Q: What does r2SCAN meta-GGA give for a (151)-oriented TaNb2Mo2 surface (space group Cmcm)?
A: The work function is 4.58 eV.

Task: estimate the r2SCAN meta-GGA result for Ti3VMo (space group C2/m).
Answer: formation energy -0.04 eV per atom

Q: What does r2SCAN meta-GGA give for a (210)-oriented A15 Ta3Sn surface?
A: The work function is 4.32 eV.

Q: What does QSGW with the vertex give for Li4C3 (space group C2/m)?
A: The band gap by QSGW with the vertex is 2.52 eV and the least direct gap by QSGW with the vertex is 3.68 eV.

Q: What does r2SCAN meta-GGA give for MgNiIn4 (space group I4/mcm)?
A: The formation energy is -0.12 eV per atom.

Q: What does r2SCAN+rVV10 give for Ag8Cd4CoSn3Se12S4 (space group Cm)?
A: The volume is 25.9 Å³ per atom.

Q: What does r2SCAN+rVV10 give for KNH2 (space group P21/m)?
A: The volume is 12.7 Å³ per atom.
Experimentally, it has a volume of 13.86 Å³/atom (diffraction).

Q: What does r2SCAN meta-GGA give for hcp cadmium?
A: The magnetic moment is 0.00 μB per atom.

Task: estimate the r2SCAN meta-GGA result for Mn3GeC (space group Pm-3m).
Answer: density 6.48 g/cm³, energy above competing phases 53 meV/atom, cohesive energy 4.33 eV/atom and states at Fermi level 0.67 per eV per atom

Q: What does r2SCAN+rVV10 give for dihafnium silicide (Hf2Si) (space group I4/mcm)?
A: The shear modulus is 112 GPa and the Young's modulus is 269 GPa.

Task: estimate the optB86b-vdW result for TiS3 (space group P21/m).
Answer: density 3.25 g/cm³ and energy above competing phases -42 meV/atom
In the lab, TiS3 (P21/m) shows a density of 3.22 g/cm³ (pycnometry).

Q: What does r2SCAN meta-GGA give for the (101) surface of Ba3CoO5 (space group I4/mcm) (on: cation) (remark: with the H2O split)?
A: The adsorption energy of H2O on a metal or metalloid ion is -2.79 eV.